Computed values

* Hg1 Se1 Te2 Zn2 in P3m1, Mn atom occupying a Zn lattice site (next to 3 Se and 1 Te), sublattice concentration 1/8: GGA-PBEsol (remark: doubtful) net magnetic moment of the simulation cell (spin only) 4.97 Bohr magnetons, maximum local spin moment 4.227 Bohr magnetons
* beta-GaS in P63/mmc, sheet, 3 layers: LDA calculated energy gap 1.71 eV [expt.: GaS (beta-GaS, hexagonal layered, P63/mmc): band gap 2.44 eV (few layers, 10.3 nm, spectroscopic imaging ellipsometry)]